DFT (r2SCAN) gives rhombohedral Zn3CdMgSe5 [R3m] (using the MgCdZn3S5 cell parameters) a mean electronic relative permittivity of 5.909 and a long-wavelength refractive index (mean over directions) of 2.431.

MS-B86bl predicts that trigonal CV2 [P-3m1] has a volume of 10.8 Å³ per atom. As measured, CV2 (Pbcn) has a volume of 10.99 Å³/atom (diffraction).

hybrid DFT (HSE06) predicts that cubic NbGaO4 [F-43m] has a lattice constant a of 8.411 Å, a density of 2.530 g/cm³ and a mean distance to the nearest neighbour of 1.819 Å.

DFT (r2SCAN) gives cubic GaMn3 [Fm-3m] (remark: not the ground state) a volume of 14.6 Å³ per atom.

DFT (r2SCAN) predicts that orthorhombic NbTa2AsP2 [Amm2] (remark: doubtful) has a resistivity at 300 K of 23.3 μΩ cm.

DFT (PBEsol) gives orthorhombic Mo4CoNb [Cmm2] a volume of 14.8 Å³ per atom.

DFT (r2SCAN) predicts that tetragonal BiNi6V [P4/mmm] (-3% (001) biaxial strain, out-of-plane dimension fixed) has a lowest optical phonon at the zone centre (negative if imaginary) of 61.00 cm⁻¹.

PBEsol+D3 predicts that monoclinic BiSb3O8 [C2] (remark: doubtful: it includes the strain energy of another functional's geometry) has an energy of mixing from BiO2 and SbO2 in the C2/c structure of -105.0 meV/atom.

optB88-vdW gives hexagonal CaKP [P-62m] a mean electron effective mass of 0.17 electron masses.

DFT (PBEsol) predicts that hexagonal CrAuO2 [P63/mmc] (remark: not the ground state) has a volume of 11.7 Å³ per atom.

DFT (r2SCAN) gives orthorhombic AlSc6N7 [Immm] (remark: without LO-TO splitting) a highest zone-center phonon frequency of 715 cm⁻¹.

PET-MAD-S 1.6 (machine-learned potential) predicts that Cu2HgGeSSe3 [Cm] has a bulk modulus of 60 GPa.

BEEF-vdW gives tetragonal Y4SbS3 [I4/mmm] a volume of 23.7 Å³ per atom.

hybrid DFT (HSE06) gives triclinic GePb2Si2C4Sn [P1] (uniaxial [001] strain of -1%) (remark: without LO-TO splitting) a highest zone-center phonon frequency of 756 cm⁻¹.

TM gives monoclinic BiVO5 [C2/c] a formation energy of -1.52 eV per atom.

MACE-MPA-0 (machine-learned potential) predicts that trigonal ZnPtTi [P-3m1] has a formation energy of -0.72 eV per atom.

evGW0@r²SCAN predicts that rhombohedral ZnPb3STe3 [R3m] has a calculated smallest direct gap of 1.611 eV.

AM05 predicts that hexagonal Zn3Ti [P63/mmc] has a density of states within about 0.2 eV of the Fermi level of 0.482 states/eV per atom.

DFT (PBEsol) predicts that trigonal Ga2AlAs2Sb [P3m1] has a volume of 24.8 Å³ per atom.

PET-MAD-S 1.6 (machine-learned potential) predicts that tetragonal AuLaSb2 [P4/nmm] (remark: without LO-TO splitting) has a highest zone-center phonon frequency of 134 cm⁻¹.

SCAN gives wurtsalt ZrZnN2 ((0001) biaxial strain, ε = -1.5%) a volume of 12.0 Å³ per atom.

HISS predicts that orthorhombic InSc6N7 [Immm] has a mean electron effective mass of 0.33 electron masses.

DFT (r2SCAN) gives TiGaSi [Cmcm] (+2.4% biaxial strain in the (001) plane) a longest distance from Ga to its first shell of neighbours of 3.209 Å and a strain normal to the (001) plane of -1.588 %.

DFT (PBEsol) predicts that monoclinic BiBaO3 [C2/m] (remark: without LO-TO splitting) has a highest zone-center phonon frequency of 480 cm⁻¹. Experiment gives it a highest zone-centre phonon of 565 cm⁻¹ (breathing-distorted perovskite, Raman scattering).

DFT (r2SCAN) gives CdAs2 [I4122] an elastic constant C44 of 32.98 GPa and a Poisson's ratio (Hill average) of 0.289.

PET-OMat-S (machine-learned potential) predicts that HfCuGe [P63/mmc] (remark: without LO-TO splitting) has a highest zone-center phonon frequency of 278 cm⁻¹.

hybrid DFT (HSE06) predicts that rhombohedral NiBaBr6 [R-3m] (remark: without LO-TO splitting) has a highest zone-center phonon frequency of 284 cm⁻¹.

DFT (r2SCAN) predicts that monoclinic CuRuNbMo [P2/m] has a density of states within about 0.2 eV of the Fermi level of 0.671 states/eV per atom, a mean Fermi velocity of 4.737 10⁵ m/s, a Drude plasma energy (mean over directions) of 5.955 eV and a resistivity times mean free path, ρλ (mean over directions) of 8.207 10⁻¹⁶ Ω m².

DFT (PBEsol) predicts that tetragonal YSi2TaS8 [I-4m2] has a lowest optical phonon at the zone centre (negative if imaginary) of -69.93 cm⁻¹.

DFT (PBEsol) predicts that orthorhombic Ga2Ag3Ca [Cmmm] ((001) biaxial strain, ε = -1%) has a lowest optical phonon at the zone centre (negative if imaginary) of 46.58 cm⁻¹.

PBE0-1/3 predicts that orthorhombic VRb2Cl3F [Immm] (uniaxial [001] strain of +0.8%) (remark: not the ground state) has a largest spin moment on one atom of 2.696 μB.

DFT (r2SCAN) gives orthorhombic PtV5 [Cmmm] a bulk modulus of 219 GPa.